Simulation summary

[HISS] CsHgBrI2 (P21/m), (010) slab, 10.1 Å film: calculated smallest direct gap = 3.652 eV
[LDA] SbSeCl (P63mc), sheet, 3 layers: calculated smallest direct gap = 0.424 eV
[HSE] KLiS, (100)-oriented film, about 13 Å thick: calculated smallest direct gap = 3.448 eV
[r²SCAN] Mg3WO6 (P21/c): calculated smallest direct gap = 3.669 eV
[HSE] CsNa2Bi (Fm-3m), (110) slab, 5.7 Å film: calculated smallest direct gap = 0.418 eV
[HSE] Ge6SnTe8 (R-3), two-dimensional (2D) nanosheet, 2 layers: calculated smallest direct gap = 0.682 eV
[r²SCAN+D3(BJ)] SnPtSSe3 (Cm), two-dimensional (2D) nanosheet, 1 layer: calculated smallest direct gap = 1.623 eV
[HSE06+D3(BJ)] W2Mo3S10 (Cm), two-dimensional (2D) nanosheet, 2 layers: calculated smallest direct gap = 2.183 eV [experimental value: Mo0.6W0.4S2 (alloy, P63/mmc): optical gap = 1.83 eV (film, 5.2 nm, A exciton peak in optical transmission)]
[HSE03+SOC] In2SnS (I-42d), (110) surface, 6.6 Å film: calculated smallest direct gap = 0.569 eV
[r²SCAN+D3(BJ)] MgCu2GeSe4 (I-42m), (100) slab, 8.6 Å film: calculated smallest direct gap = 0.964 eV
[HSE] KSnF3 (R-3), (10-11) surface, 10.7 Å film: calculated smallest direct gap = 4.756 eV
[GGA-PBEsol] CsRb4F5 (C2/m), (100) slab, 5.8 Å film: calculated smallest direct gap = 3.510 eV
[HISS] RbK4F5 (C2/m), (100) slab, 11.0 Å film: calculated smallest direct gap = 6.508 eV
[GGA-PBEsol] Sr2CdO3 (Immm), (100) slab, 10.6 Å film: calculated smallest direct gap = 0.762 eV
[HSE06+D3] MgAu2F8 (C2/m), two-dimensional (2D) nanosheet, 1 layer: calculated smallest direct gap = 4.161 eV
[HSE06+D3] CaS2O6 (R3), two-dimensional (2D) nanosheet, 1 layer: calculated smallest direct gap = 7.733 eV
[HSE] TlCdBr3 (Pnma), (010) slab, 4.1 Å film: calculated smallest direct gap = 4.732 eV
[HSE] chalcopyrite GaAlAs2 (I-42d), (110) surface, 14.0 Å film: calculated smallest direct gap = 2.015 eV
[HSE] MgBeCd2Te4 (Cm), (010) slab, 11.0 Å film: calculated smallest direct gap = 2.596 eV
[WC] Zn2AlNO2 (Cmc21): calculated smallest direct gap = 1.723 eV
[GGA-PBEsol] NaGeBiTe3 (P3m1), (11-20) surface, 8.6 Å film: calculated smallest direct gap = 1.090 eV
[rVV10] HfTiS4 (C2/m): calculated smallest direct gap = 0.276 eV
[GGA-PBEsol] ZnGaAsS (R3m): calculated smallest direct gap = 0.895 eV
[r²SCAN] InGa4As4Sb (Imm2), (100) slab, 8.3 Å film: calculated smallest direct gap = 0.996 eV
[HSE] SrCaO2 (P4/mmm), (110) slab, 22.3 Å film (remark: doubtful: two programs disagree under PBEsol): calculated smallest direct gap = 3.674 eV
[GGA-PBEsol] Ga2Al2NP3 (Cm), (010) slab, 5.5 Å film: calculated smallest direct gap = 0.546 eV
[HISS] ZrSn2S4Se2 (C2/m), sheet, 1 layer: calculated smallest direct gap = 2.252 eV, hole mass (harmonic mean over directions) = 0.463 m_e
[HISS+SOC] CdHg2S3 (I-4m2): calculated smallest direct gap = 1.315 eV
[r²SCAN] Ba4SbTe2Cl (I4/mmm), (100) slab, 6.9 Å film: calculated smallest direct gap = 1.217 eV
[HSE] In4N3As (P3m1), (11-20) slab, 5.5 Å film: calculated smallest direct gap = 1.124 eV
[r²SCAN] Hg5S3Se2 (C2), (100) surface, 9.5 Å film: calculated smallest direct gap = 1.414 eV
[PBEsol+D3] Cd5SeTe4 (I-4m2), (100) slab, 9.1 Å film: calculated smallest direct gap = 1.436 eV [experimental value: bulk Cd5SeTe4 (alloy, F-43m): band gap = 1.43 eV (photoluminescence)]